First-principles data

With r2SCAN meta-GGA, we obtain for the (102) surface of Er5Ni3Al3Ge4 [Pmmn] (no spin) a specific surface energy of 1.45 J m-2.
Calculations on Rh3Se8 [R-3] with r2SCAN meta-GGA yield a net magnetic moment μ of 0.00 μ_B/atom.
Calculations on Ca3WO6 [R-3] with r2SCAN meta-GGA yield a V/N of 13.9 Å³ per atom. As measured, Ca3WO6 (P21/c) has a volume of 12.91 Å³/atom (diffraction).
With r2SCAN meta-GGA, we obtain for a SrRhAl4(001) slab [Pmma, #51] a specific surface energy of 0.92 J m-2.
Calculations on La2Te [R-3m, #166] with DFT (PBEsol) yield a V/N of 36.8 Å³ per atom.
With r2SCAN meta-GGA, we obtain for Sc2Sn2O7 [P21/c] a ρ of 4.82 g/cm3, an energy relative to competing phases of 172 meV atom⁻¹ and a cohesive energy of the solid of 5.73 eV atom⁻¹.
Calculations on L12 Fe3Pt [Pm-3m, #221] with r2SCAN meta-GGA yield a ρ of 11.46 g/cm3, an energy relative to competing phases of 52 meV atom⁻¹, a cohesive energy of the solid of 5.07 eV atom⁻¹ and a total density of states (TDOS) at EF of 0.93 per eV per atom.
With phonons at Γ and the response to a field (r²SCAN+rVV10), we obtain for Rb5AuI4 [I4/mmm, #139] (temperature: 300, bands: hse06, carriers: holes, doping: 19) a static relative permittivity supplied to AMSET of 5.0 and an effective polar optical phonon energy of 12 meV.